First-principles data

r2SCAN gives trigonal Cu2ScCaSi2 (P-3m1, no. 164) (constrained to the CaScCu2Ge2 lattice) a calculated VBM–CBM gap of 0.0 eV. r2SCAN+D3(BJ) predicts that monoclinic Pd2RbK3O4 (Cm, no. 8) (remark: doubtful: it includes the strain energy of another functional's geometry) has a formation enthalpy of -1.2 eV per atom. SevenNet-0 (machine-learned potential) gives monoclinic TiGaAl3O8 (Cm, no. 8) a B0 of 155 GPa. DD-r2SCANH gives ferroelectric LiNbO3 (R3c) (+2.4% uniaxial strain along [0001], other dimensions held) a calculated VBM–CBM gap of 5.7 eV. When unstrained LiNbO3 (R3c) is measured, the band gap is 4.19 eV (ultraviolet reflectivity). MACE-MPA-0 (machine-learned potential) predicts that ilmenite FeTiO3 (R-3, no. 148) (remark: without LO-TO splitting) has a highest phonon wavenumber at q = 0 (without LO–TO splitting) of 656 cm-1. In the lab, it shows a highest zone-centre phonon of 681.7 cm⁻¹ (ilmenite, 300 K, Raman spectroscopy). PBEsol predicts that triclinic RbSbCl3F (P1, no. 1) has a θD from elastic constants of 115.3 K. PBEsol predicts that tetragonal Pt2Mo5Ti (P-4m2, no. 115) has a formation enthalpy of -0.2 eV per atom. MS0 predicts that tetragonal Pt2YCa (P4/mmm, no. 123) (uniaxial [001] strain of +0.75%) (remark: doubtful) has an average electron speed at the Fermi level of 7.077 10⁵ m/s. rVV10 predicts that BiSb3SeTe5 (R3m) has a volume per atom of 34 A^3/atom. HSE06 gives tetragonal ScY2MgAs (P4/mmm, no. 123) a B0 of 57 GPa. PBEsol gives Ti2Pd2Au2InAl (P-4m2) a frequency of the lowest Γ-point optical mode (negative values denote imaginary frequencies) of 36.59 cm-1. PBEsol predicts that trigonal InCaGeH (P3m1, no. 156) has a volume per atom of 20 A^3/atom.